First-principles data

formula & symmetry & system & functional & result & experimental value \\
\hline
ordered Mg0.75Zn0.25O & No. 47 & +2.4% biaxial strain in the (001) plane & DFT-HSE06 & calculated minimum direct band gap 5.105 eV & - \\
Ti3Si4C7 & R3m & +2% biaxial strain in the (10-10) plane & DFT-HSE06 & calculated minimum direct band gap 1.941 eV; strain energy 12.28 meV atom⁻¹; average in-plane stress (tensile positive) 8.415 GPa & - \\
GeSi5 & No. 44 & - & SOGGA11-X & calculated minimum direct band gap 3.443 eV & - \\
ZnCdO2 & I-42d & at 12 GPa & DD-r2SCANH & calculated minimum direct band gap 1.944 eV & - \\
KNaAu2Te2 & Amm2 & on the lattice of KNaAu2Se2 & DFT-HSE06 & calculated minimum direct band gap 2.592 eV & - \\
Ti4Ni4In2SbAs & I-4 & - & DFT-HSE06 & calculated minimum direct band gap 0.615 eV & - \\
Rb2PbCd2Te4 & No. 12 & - & DFT-r2SCAN & calculated minimum direct band gap 1.719 eV & - \\
ordered BaSe0.75Te0.25 & No. 139 & +1% uniaxial strain along [110] & r2SCAN+D3(BJ) & calculated minimum direct band gap 2.196 eV & - \\
2H-ScCuO2 & No. 194 & -2% uniaxial strain along [0001] & GLLB-SC & calculated minimum direct band gap 4.957 eV & unstrained ScCuO2 (3-layer polytype, R-3m): optical gap 3.88 eV (powder, UV-vis absorption spectra) \\
GaAl2N3 & No. 119 & at 6 GPa & mTASK & calculated minimum direct band gap 4.812 eV & GaAl2N3 (alloy, P63mc): band gap 4.87 eV (film, optical transmittance and reflectance) \\
2H-SiC & P63mc & +2.4% biaxial strain in the (11-20) plane & r2SCAN0 & calculated minimum direct band gap 6.068 eV & unstrained SiC (cubic, F-43m): smallest direct gap 6.0 eV (300 K) \\
SrBiBS4 & C2/m & - & r2SCAN+D3(BJ)-ATM & calculated minimum direct band gap 2.210 eV & - \\
ScAsS3Se & No. 1 & - & DD-RSH-CAM & calculated minimum direct band gap 2.266 eV & - \\
MgCd2S2Se & No. 44 & - & DD-r2SCANH & calculated minimum direct band gap 3.072 eV & - \\
Bi4O7 & No. 2 & -3% biaxial strain in the (100) plane & DFT-HSE06 & calculated minimum direct band gap 2.357 eV & unstrained Bi4O7 (P-1): band gap 1.89 eV (optical gap quoted from earlier work) \\
Te2Se & R3m & at 1 GPa & HSE06+D3(BJ) & calculated minimum direct band gap 0.889 eV & - \\
BeCuGaTe3 & Cm & - & revPBE0+SOC & calculated minimum direct band gap 2.070 eV & - \\
ZnHfO3 & No. 161 & +0.75% uniaxial strain along [1-100] & DFT-HSE06 & calculated minimum direct band gap 5.345 eV & - \\
NaScBi2O6 & No. 146 & - & SCAN0 & calculated minimum direct band gap 2.673 eV & - \\
KAgF2 & P63/mmc & -3% biaxial strain in the (11-20) plane & r2SCAN+D3(BJ) & calculated minimum direct band gap 2.516 eV & - \\
SrYAuS3 & No. 63 & - & DFT-HSE06 & calculated minimum direct band gap 2.580 eV & - \\
Ba2InO3F & No. 129 & -1% biaxial strain in the (001) plane & DFT-HSE06 & calculated minimum direct band gap 4.558 eV & - \\
TaPtAl & No. 216 & on the lattice of TaPtGa & DD-r2SCANH & calculated minimum direct band gap 1.012 eV & - \\
MgZrIrTl & No. 216 & on the lattice of MgZrIrAl & DFT-HSE06 & calculated minimum direct band gap 1.954 eV & - \\
AgZn2GaS4 & No. 121 & - & WC & calculated minimum direct band gap 1.390 eV & - \\
cubic calcium zirconium hexafluoride & - & +2.4% biaxial strain in the (001) plane & DD-RSH-CAM & calculated minimum direct band gap 14.28 eV & - \\
trigonal Se & P3121 & +3.38% shear strain between [0001] and [1-100] & HSE06+D3(BJ) & calculated minimum direct band gap 1.608 eV; strain energy 2.950 meV atom⁻¹; shear component of the stress tensor 1.143 GPa & unstrained Se (P3221): smallest direct gap 1.95 eV (at an unstated temperature) \\
Hf2PtS5Se & No. 156 & -1% uniaxial strain along [1-100] & DD-RSH-CAM & calculated minimum direct band gap 2.134 eV & - \\
SrCaS2 & P4/mmm & +3% biaxial strain in the (001) plane & DFT-PBEsol & calculated minimum direct band gap 2.268 eV & - \\
BAl4SbAs4 & No. 44 & at 6 GPa & DFT-HSE06 & calculated minimum direct band gap 1.740 eV & - \\
ordered Cd0.25Hg0.75Se0.5Te0.5 & No. 35 & - & DFT-HSE06 & calculated minimum direct band gap 0.163 eV & - \\
SrAl2Sb2 & No. 166 & - & OFR2 & calculated minimum direct band gap 0.609 eV & - \\